Calculated properties

We ran MACE-MPA-0 (machine-learned potential) on Ta₂MoN₃ in P6̄ and found that its single-crystal elastic constant C44 is 83.37 GPa, its νH is 0.391, its longitudinal wave velocity of the polycrystalline aggregate is 5.507 km s⁻¹, its transverse wave speed cT in a polycrystalline solid is 2.329 km s⁻¹ and its Debye temperature derived from elastic moduli is 353.0 K. When Na₃PdNiO₄ in Cmcm is calculated with DFT-r2SCAN, the calculated E_CBM − E_VBM over the mesh k-points only (may exceed the true Eg, taken as 0 if below 0.1 eV) is 0.12 eV. When Cd₂BiAsTe₆ in P31m is calculated with MACE-MPA-0 (machine-learned potential), the single-crystal elastic constant C44 is 6.73 GPa. When KLaRuO₄ in I4mm (+3% biaxial strain in the (001) plane) is calculated with revPBE, the Fermi-level density of states is 0.823 states/eV per atom, the ΔE vs. the undeformed cell is 18.52 meV atom⁻¹ and the mean in-plane normal stress in the tension-positive convention is 6.188 GPa. We ran LAK on Al₂SbAs in P4̄m2 and found that its average volume per atom is 27.0 Å³/atom. We ran PBEsol+D3 on InGa5As6 in R3 (remark: doubtful: it includes the strain energy of another functional's geometry) and found that its E_f is -0.29 eV atom⁻¹. We ran DFT-PBE on Fe3Pt2Co3 in P-4m2 and found that its lattice parameter along the a axis is 3.677 Å, its c-axis length is 7.475 Å, its theoretical density is 12.07 g/cm3, its mean NN distance is 2.597 Å, its shortest Pt nearest-neighbour distance is 2.595 Å and its longest Pt bond length in the first coordination shell is 2.649 Å. When ScAl₃O₆ in Cm (+3.6% biaxial strain in the (100) plane) is calculated with DFT-r2SCAN, the mean in-plane normal stress in the tension-positive convention is 10.71 GPa. We ran DFT-PBE on ZrCr₆Ga₂Al₄ in Immm and found that its E_f is -0.14 eV atom⁻¹. When Y₃InC in Pm3̄m (+2.4% biaxial strain in the (110) plane) is calculated with optB88-vdW, the minimum optical phonon frequency ω_min at the Γ point (imaginary modes negative) is 82.48 1/cm. When rhombohedral RbGeI₃ in R3m (+1.5% biaxial strain in the (10-10) plane) is calculated with rSCAN (remark: doubtful: the k-mesh, or the interpolation on it, may be too coarse), the orientationally averaged effective hole mass (harmonic average) is 0.212 m_0 and the ΔE vs. the undeformed cell is -11.70 meV atom⁻¹. We ran AM05 on Sr₂Co₅Cd₅ in P6̄m2 (on the lattice of Sr2Pt5Cd5) (remark: doubtful) and found that its average DOS within approximately ±0.4 eV of the Fermi level is 0.950 states/eV per atom. When HfSiC₂ in P3m1 is calculated with DFT-r2SCAN, the CBM effective mass is 0.84 m_0. When PbHgSe₂ in P6̄m2 (at 2 GPa) is calculated with PET-OMat-S+D3(BJ) (machine-learned potential), the average volume per atom is 31.8 Å³/atom. When AuCl in P42/ncm is calculated with MACE-MPA-0+D3(BJ) (machine-learned potential), the average volume per atom is 25.5 Å³/atom. We ran DFT-PBEsol on GaAlAs₂ in P3m1 and found that its average volume per atom is 22.8 Å³/atom. When MgMoO₄ in I4₁/amd (on the lattice of MgCrO4) is calculated with DFT-PBEsol, the mean NN distance is 1.787 Å and the mean distance d_avg of the 4 nearest atoms from the Mo site is 1.749 Å. When Sc2TaVAl2As2 in Pm (at 6 GPa) is calculated with DFT-r2SCAN, the average DOS within approximately ±0.2 eV of the Fermi level is 0.272 states/eV per atom. When NiPd in P3̄m1 is calculated with DFT-PBE, the average volume per atom is 13.3 Å³/atom. We ran DFT-PBE on simple cubic Sn (at 0.5 GPa) and found that its average volume per atom is 29.2 Å³/atom. As measured, Sn (I41/amd) at ambient pressure has a volume of 27.05 Å³/atom (diffraction). We ran DFT-PBEsol on InAlSb₂ in R3m (at 8 GPa) (remark: without LO-TO splitting) and found that its ω_max(Γ) is 351 1/cm. We ran DFT-HSE06 on SnSi₅ in C2/m and found that its calculated bandgap is 0.58 eV. We ran PBE+D3(BJ) on Mg3Zn5O8 in P3m1 (P3m1 order with 12% unlike pairs) (remark: doubtful: it includes the strain energy of another functional's geometry) and found that its E_f is -1.93 eV atom⁻¹. We ran DFT-PBEsol on ZrGa₂ in Fddd and found that its average volume per atom is 18.1 Å³/atom. In experiments on ZrGa2 (Cmmm), the volume is 17.69 Å³/atom (diffraction). We ran DFT-PBEsol on α-LiBO₂ (-0.75% uniaxial strain along [001]) (remark: without LO-TO splitting) and found that its ω_max(Γ) is 1461 1/cm. We ran r²SCAN+rVV10 on ZrSiO4 in P21212 and found that its CBM effective mass is 0.99 m_0. We ran DFT-r2SCAN on SrCr₂P₂O₁₀ in Fddd and found that its magnetic moment is 0.27 μ_B/atom. When rock-salt ScN in Fm-3m (-1.2% uniaxial strain along [110]) is calculated with RPBE, the average volume per atom is 11.7 Å³/atom. Experiment gives unstrained ScN (Fm-3m) a volume of 11.46 Å³/atom (diffraction). When NaTi₂CAs in P4mm (-3.6% uniaxial strain along [100]) is calculated with DFT-PBEsol, the ΔE vs. the undeformed cell is 8.142 meV atom⁻¹ and the σ (uniaxial, tension positive) is -3.390 GPa. When open-framework Si (Si24) (at 4 GPa) is calculated with GLLB-SC, the orientationally averaged effective hole mass (harmonic average) is 0.316 m_0. In the lab, Si (Fd-3m) at ambient pressure shows a hole mass of 0.537 m_e. We ran DFT-r2SCAN on ilmenite-type MgSnO₃ in R3̄ (at 2.5 GPa) and found that its orientationally averaged effective hole mass (harmonic average) is 1.863 m_0. When NaLaRu₂O₆ in P4/mmm is calculated with SevenNet-l3i5 (machine-learned potential), the E_f is -1.65 eV atom⁻¹.